{"compound": "monoclinic B₂S₃", "method": "r2SCANh", "calculated direct gap Eg^dir [eV]": 3.33}
{"compound": "tetragonal Al₃Zr", "experimental value": "a = 4.009, c = 17.261 Å (diffraction)", "method": "DFT (PBEsol)", "cell length a [Å]": 3.985, "lattice parameter c [Å]": 17.180}